{"formula": "rhombohedral Nb1 S2 Sn2", "sg": "R3m", "case": "wavelength: 633, thickness: 10", "xc": "r2SCAN, from the optical spectrum", "plasma energy of the free electrons [eV]": 5.54}
{"formula": "orthorhombic Cd3 Y1", "sg": "Cmcm", "xc": "r²SCAN", "density [g/cm³]": 7.58, "cohesive energy [eV/atom]": 2.16, "states at Fermi level [per eV per atom]": 0.438}
{"formula": "layered LiCoO2", "xc": "a learned potential, Reuss's bound at 300 K, on a structure that the potential relaxed and DFT didn't", "Reuss bulk modulus at 300 K by a learned potential [GPa]": 148.2, "measured": "bulk modulus 149.2 GPa"}
{"formula": "KWO2N", "sg": "C2/c", "xc": "HSE", "theoretical band gap [eV]": 4.26}
{"formula": "tetragonal Cl1 H1 Yb1", "sg": "P4/nmm", "xc": "r²SCAN", "density [g/cm³]": 7.17, "energy above competing phases [meV/atom]": -28, "cohesive energy [eV/atom]": 3.58, "measured": "density 6.875 g/cm³ (PbFCl type (matlockite), single crystal, X-ray density, single-crystal X-ray diffraction)"}
{"formula": "cubic Hf1 Mg1 Rh2", "sg": "Fm-3m", "xc": "r²SCAN", "spin polarisation of the current, negative for the minority spin [%]": 0.0}
{"formula": "orthorhombic Cd1 Mo1 Ti2", "sg": "Cmmm", "xc": "r2SCAN+rVV10", "density [g/cm³]": 7.37, "energy above competing phases [meV/atom]": 77, "cohesive energy [eV/atom]": 4.35, "states at Fermi level [per eV per atom]": 1.10}
{"formula": "tetragonal K3 O8 Ta1", "sg": "I-42m", "xc": "r²SCAN", "density [g/cm³]": 3.93, "energy above competing phases [meV/atom]": 122, "cohesive energy [eV/atom]": 4.34}
{"formula": "trigonal Br6 Cd1 Cs2 Hg1", "sg": "P-3m1", "xc": "DD-r2SCANH with spin-orbit coupling", "excess of the least direct gap over the band gap by DD-r2SCANH [eV]": 0.00}
{"formula": "orthorhombic O5 Pb3 Te1", "sg": "Cmc21", "xc": "HSE", "theoretical band gap [eV]": 3.41}
{"formula": "NaCuSe", "sg": "P4/nmm", "xc": "HSE", "volume [Å³ per atom]": 19.1, "measured": "volume 19.11 Å³/atom (diffraction)"}
{"formula": "orthorhombic Cs2 Pt3 Se4", "sg": "Fmmm", "xc": "r2SCAN+rVV10", "density-of-states mass of the electrons [mₑ]": 2.42, "electron mass in the lightest direction [mₑ]": 0.59, "electron mass in the heaviest direction [mₑ]": 2.08, "electrons' distance to the next band at their edge [eV]": 0.52, "density-of-states mass of the holes [mₑ]": 0.93, "hole mass in the lightest direction [mₑ]": 0.68}
{"formula": "monoclinic Br2 Cl2 I1 K1", "sg": "P21/m", "xc": "r2SCAN+rVV10", "volume [Å³ per atom]": 34.5}
{"formula": "α-Na2Si2O5", "xc": "r2SCAN+rVV10", "volume [Å³ per atom]": 13.2, "measured": "Na2Si2O5 (P21/c): volume 12.80 Å³/atom (diffraction)"}
{"formula": "hexagonal Ba1 Ge4 Mg1", "sg": "P6/mmm", "xc": "r²SCAN", "volume [Å³ per atom]": 23.4}
{"formula": "FrBaP", "sg": "R-3m", "xc": "r2SCAN+rVV10", "net moment [μB per atom]": 0.00}